DFT results

[PBE0] Ge4SSe3 in Pm: theoretical direct band gap = 2.264 eV
[mBEEF] InAl₇As₇Bi in Cm: theoretical direct band gap = 1.248 eV
[PBEsol] Pb₂CdSn₂S₅ in R3̄m, ε_biax = -0.5% in the (0001) plane (remark: doubtful: the gap is so narrow that the bands may be crossed or inverted): theoretical direct band gap = 0.122 eV
[DSH] Na₂LiWO₃Br₃ in R3: theoretical direct band gap = 5.074 eV
[r²SCAN] Mg₂Cd₂HgTe₅ in Cm: theoretical direct band gap = 1.391 eV
[r²SCAN] Au₂ZnSiSe₄ in Pmn2₁, uniaxial strain ε = -3% along [001]: theoretical direct band gap = 1.268 eV
[vdW-DF-cx] Sn₃Ge₄SeTe₆ in C2/m: theoretical direct band gap = 0.299 eV
[HSE06] Rb₂PbHfSe₄ in P2/m: theoretical direct band gap = 1.363 eV
[SCAN+rVV10] Al₅As₃Se₃ in Pmm2, P = 1 GPa: theoretical direct band gap = 1.560 eV
[HSE06] Ag3VS3Te in R3m: theoretical direct band gap = 1.888 eV
[MS-PBEl] Cd₈Se₃Te₅ in P3m1: theoretical direct band gap = 0.527 eV
[rev-vdW-DF2] W2SSe3 in P3m1: theoretical direct band gap = 1.265 eV
[PBEsol+D3] BaMgSeSO₈ in R3, P = 5 GPa: theoretical direct band gap = 4.539 eV
[HSE06] LiLuRhSb in F4̄3m, in the LiScRhSb lattice: theoretical direct band gap = 1.493 eV, hole effective mass mh* harmonically averaged over directions = 0.242 m₀
[PBEsol] Sc₂In₂P₃F₃ in C2, uniaxial strain ε = -1.5% along [010]: theoretical direct band gap = 0.408 eV
[HSE06] MgCd₄Zn₃Se₈ in P3m1: theoretical direct band gap = 1.706 eV
[HSE06] Na₂CdSiSe₄ in I4̄2m: theoretical direct band gap = 2.612 eV, hole effective mass mh* harmonically averaged over directions = 1.071 m₀
[DD-r2SCANH] AlSiTaO₆ in P4₂nm: theoretical direct band gap = 4.929 eV
[PBEsol] Cs₂LiScCl₆ in Fm3̄m: theoretical direct band gap = 3.802 eV
[GW (G0W0 from PBE)] MgZnO2 in I-42d, +1.5% biaxial strain in the (001) plane, other dimensions held: theoretical direct band gap = 3.636 eV [measured: MgZnO2 (alloy, P63mc): band gap = 4.5 eV (film)]
[HSE06] BaBiLiSSe2 in Cmcm: theoretical direct band gap = 2.203 eV
[r2SCANh] MgHfO₃ in R3̄: theoretical direct band gap = 6.590 eV
[PBEsol] HgPbSeTe in R3m (remark: doubtful: the gap is so narrow that the bands may be crossed or inverted): theoretical direct band gap = 0.408 eV
[HSE06] LaCuSeSO₈ in P3m1: theoretical direct band gap = 2.360 eV